Computed values

compound  symmetry  case  functional  remark  result  measured
Ta1 Tc1  Pm-3m, No. 221  -  DFT-r2SCAN  -  volume per atom 15.9 A^3/atom  volume = 15.96 Å³/atom (diffraction)
arsenic pentachloride (AsCl5)  Pmmn, No. 59  -  r2SCAN with independent particles and HSE06's gap, at 589 nm  -  birefringence Δn at 589 nm for a photon energy below the direct gap 0.114; refractive index n at 589 nm (below the direct band gap) 1.83  -
Br1 Cl2 Na1 Sr1  P63mc, No. 186  -  DFT-r2SCAN  -  high-frequency dielectric constant 2.55; lowest optical phonon frequency at Γ 32 cm⁻¹; max. Gamma-point phonon frequency (incl. LO/TO splitting) 249 cm⁻¹; average frequency ω_avg of the polar lattice vibrations 75 cm⁻¹  -
Ag1 O2 Y1  P63/mmc, No. 194  -  DFT-HSE06  -  ΔHf -2.22 eV atom⁻¹  -
O8 Pb1 Ra1 W2  I-4, No. 82  -  DFT-r2SCAN  -  mass per unit volume 7.79 g/cm³; E_compound − E_competing phases 16 meV per atom; atomisation energy per atom 6.02 eV atom⁻¹  -
rock-salt scandium phosphide  -  -  r2SCAN+rVV10  -  ΔHf -1.71 eV atom⁻¹  formation enthalpy = -1.78 eV/atom (298 K, Knudsen effusion at 1767-2209 K)
Ba1 Cd2 I6  P2/c, No. 13  -  r2SCAN+rVV10  -  ΔHf -1.10 eV atom⁻¹  -
praseodymium indate perovskite  -  -  DFT-r2SCAN  without LO-TO splitting  highest Γ-point phonon frequency 614 cm⁻¹  -
ordered In1.5Al0.5Se2.5S0.5  P1, No. 1  -  GW (G0W0@r2SCAN)  -  theoretical E_gap 2.32 eV  -
hexagonal dinickel phosphide  -  -  DFT-r2SCAN  -  mass per unit volume 7.54 g/cm³; E_compound − E_competing phases 33 meV per atom; atomisation energy per atom 4.72 eV atom⁻¹; density of states at the Fermi level 0.64 per eV per atom  density = 7.33 g/cm³ (hexagonal, theoretical density)
Na1 Nb1 Te2  P63/mmc, No. 194  gap: HSE06, wavelength: 1064, thickness: 500  r2SCAN+rVV10 with independent particles and HSE06's gap, where absorption reaches 1 per μm  by direct transitions alone, 0.34 eV above the indirect gap  photon energy at α = 1 × 10⁴ cm⁻¹ 1.15 eV  -
potassium thiogallate (KGaS2)  R-3m, No. 166  -  DFT-r2SCAN  -  net magnetic moment μ 0.00 Bohr magnetons per atom  -
N3 Sc1 Ti2  I4/mmm, No. 139  -  DFT-r2SCAN  -  net magnetic moment μ 0.00 Bohr magnetons per atom  -
α-LiMgP  -  -  r2SCAN+rVV10  -  ΔHf -0.90 eV atom⁻¹  -
Li2RhAs  F-43m  -  DFT-r2SCAN  -  planar-surface αs 33 %; plasmonic quality factor −ε1/ε2 at 633 nm 0.30; reflectivity at 633 nm 46 %; visible light transmittance of a film 10 nm thick 41 %; polarised reflectance contrast ΔR at 633 nm 0 points; second-highest principal plasma energy divided by the highest 1  -
LiNbS2  R3m  -  r2SCAN+rVV10  -  conduction-band density of states effective mass 2.16 m_e; smallest principal value of the conduction-band effective mass tensor 0.53 m_e; electron effective mass in the heaviest direction 0.75 m_e; splitting between the lowest and next conduction bands at the conduction band minimum 1.06 eV; valence-band DOS effective mass 0.58 m_e; mh* along the lightest direction 0.55 m_e  -
Ca1 Ge2 Ir1  Immm, No. 71  -  DFT-r2SCAN  -  net magnetic moment μ 0.00 Bohr magnetons per atom  -
As1 Li1 Mg1  P4/nmm, No. 129  -  DFT-r2SCAN  -  mass per unit volume 2.89 g/cm³; E_compound − E_competing phases 131 meV per atom; atomisation energy per atom 2.82 eV atom⁻¹  -
Se4 Sn1 Sr1 Zn1  I222, No. 23  -  an optimally tuned hybrid with spin-orbit coupling  -  theoretical E_gap 2.88 eV  Se4 Sn1 Sr1 Zn1 (orthorhombic): band gap = 2.14 eV
Ca3 Pd1  Pnma, No. 62  -  DFT-r2SCAN  -  net magnetic moment μ 0.00 Bohr magnetons per atom  -
SrGeS2  P21  -  DFT-r2SCAN  -  ΔHf -1.39 eV atom⁻¹  -
rubidium tetrafluoroborate (RbBF4)  I41/amd, No. 141  -  DD-r2SCANH with spin-orbit coupling  -  DD-r²SCANH Eg(min. direct) − Eg(fundamental) 0.00 eV  -
copper antimony disulfide (CuSbS2)  Cmc21, No. 36  -  DFT-r2SCAN  -  net magnetic moment μ 0.00 Bohr magnetons per atom  -
Al1 Ga1 Os1  P4/nmm, No. 129  -  r2SCAN+rVV10  -  conduction-band density of states effective mass 1.48 m_e; smallest principal value of the conduction-band effective mass tensor 0.46 m_e; electron effective mass in the heaviest direction 0.62 m_e; splitting between the lowest and next conduction bands at the conduction band minimum 1.90 eV; valence-band DOS effective mass 0.56 m_e; mh* along the lightest direction 0.14 m_e  -